Calculated properties

Cd₃Zn₃Se₂Te₄ in P3m1 by r2SCANh → theoretical max. energy gap near EF 1.209 eV, theoretical occupied-unoccupied gap 1.209 eV
BiTeO₄ in P1, point defect Se_Te (3-fold site), 1 out of 8 by HSE06 → theoretical max. energy gap near EF 3.997 eV, theoretical occupied-unoccupied gap 3.997 eV
Sr₂InSbO₆ in C2/m by HSE06 → theoretical max. energy gap near EF 3.475 eV, theoretical occupied-unoccupied gap 3.475 eV [expt.: Sr2InSbO6 (P21/c): band gap = 4.2 eV (powder, diffuse reflectance)]
Ti₃GeO₈ in P2, point defect Oᵢ⁰, supercell size: 24 atoms by HISS → theoretical max. energy gap near EF 4.634 eV, theoretical occupied-unoccupied gap 4.634 eV